Measurements on MgSiO3 (R-3) find a highest zone-centre phonon of 802 cm⁻¹ (powder, 293 K, Raman spectroscopy). With MACE-MPA-0 (machine-learned potential), we obtain for MgSiO3 in R3c, #161 (remark: without LO-TO splitting) a highest phonon wavenumber at q = 0 (without LO–TO splitting) of 823 cm-1. With GGA-PBE, we obtain for Ba3Fe2O5Te in P4/mmm, #123 a magnetic moment per atom of 0.77 μB per atom. Calculations on CsAu3O2 in P-3m1 (-2.25% biaxial strain in the (10-10) plane) with GGA-PBE yield a hole effective mass (harmonic mean over directions) of 0.581 m_e, an elastic strain energy of 1.346 meV per atom and an average in-plane stress (σxx + σyy)/2 (tensile > 0) of -0.269 GPa. Calculations on NaTiNCl in R3m, #160 with GGA-PBEsol (remark: doubtful) yield a mean density of states in a window of roughly ±0.2 eV centred on EF of 0.349 states/eV per atom and a spin polarization P close to the Fermi level of 39.18 %. With GGA-PBEsol, we obtain for a two-dimensional (2D) nanosheet of Hf4P2TeSe3Cl2 (remark: doubtful) a valence band maximum below the vacuum level of 5.10 eV. With PW91, we obtain for Mn2GaAl2Ge in P4mm, #99 a magnetic moment per atom of 0.66 μB per atom. With LAK, we obtain for KSrZrNbO6 in F-43m, #216 a cell volume per atom of 13.8 Å^3/atom. With r²SCAN+rVV10, we obtain for Ge2Sc2S2Te3 in Cm, #8 a computed direct gap Eg,dir of 0.877 eV. With r²SCAN, we obtain for stannite-type Cu2ZnGeTe4 (+1% isotropic strain within the (100) plane) a cell volume per atom of 27.4 Å^3/atom. Calculations on B2 ScAl in Pm-3m, #221 with r²SCAN yield a mean density of states in a window of roughly ±0.2 eV centred on EF of 0.378 states/eV per atom and an average Fermi velocity of 4.976 10⁵ m/s. With r²SCAN, we obtain for Ta4NbMo3C4 in Pm, #6 a mean density of states in a window of roughly ±0.4 eV centred on EF of 0.386 states/eV per atom. Calculations on LaYPt4Ga4 in P4mm, #99 (-2% isotropic strain within the (001) plane) with PET-OMat-S (machine-learned potential) yield an elastic strain energy of 3.944 meV per atom and an average in-plane stress (σxx + σyy)/2 (tensile > 0) of -1.780 GPa. Calculations on NbPtTe4 in P2/m (at 1.5 GPa) with PBE+D3(BJ) yield a mean density of states in a window of roughly ±0.2 eV centred on EF of 0.647 states/eV per atom. Calculations on Ba3ZrTi2O9 in Pmm2, #25 with GLLB-SC (remark: doubtful) yield a hole effective mass (harmonic mean over directions) of 1.577 m_e. With DFT-LDA, we obtain for MgCdF4 in Cmmm (+3% biaxial strain in the (010) plane) a lowest optical phonon frequency at Γ (imaginary shown as negative) of 60.78 cm-1. In the lab, Pd2Si (P-62m) shows a formation enthalpy of -240 kJ/mol (298 K). Calculations on Pd2Si in Fm-3m with BLYP yield a formation energy from the elements of -0.46 eV per atom. Calculations on TaGe in F-43m, #216 with GGA-PBE yield a formation energy from the elements of 1.07 eV per atom. With GGA-PBEsol, we obtain for Ta5Ni in Cmmm (at 7.5 GPa) a cell volume per atom of 16.0 Å^3/atom. With GGA-PBE, we obtain for CoAuCuIn in F-43m, #216 (-1.2% isotropic strain within the (110) plane) a mean density of states in a window of roughly ±0.2 eV centred on EF of 0.639 states/eV per atom, an average Fermi velocity of 4.625 10⁵ m/s, a spin polarization P close to the Fermi level of -25.04 % and a largest local spin magnetic moment μ_spin of 0.547 Bohr magnetons. With GGA-PBE, we obtain for Mo4Co2C in Fd-3m, #227 a cell volume per atom of 12.8 Å^3/atom. Calculations on CSi5 in Imm2, #44 with r²SCAN (remark: doubtful: it includes the strain energy of another functional's geometry) yield a formation energy from the elements of 0.12 eV per atom. With MACE-MPA-0 (machine-learned potential), we obtain for Hf2ZrNb2N5 in R-3m (+2% biaxial strain in the (0001) plane, other dimensions held) an elastic strain energy of 16.10 meV per atom and an average in-plane stress (σxx + σyy)/2 (tensile > 0) of 10.57 GPa. With GFN1-xTB (tight binding), we obtain for CuPt-ordered InGaP2 (-0.75% isotropic strain within the (0001) plane) an elastic strain energy of 1.192 meV per atom and an average in-plane stress (σxx + σyy)/2 (tensile > 0) of -1.062 GPa. Calculations on TiTaCo3Al3 in R-3m with MACE-MPA-0 (machine-learned potential) yield a lowest optical phonon frequency at Γ (imaginary shown as negative) of -66.98 cm-1.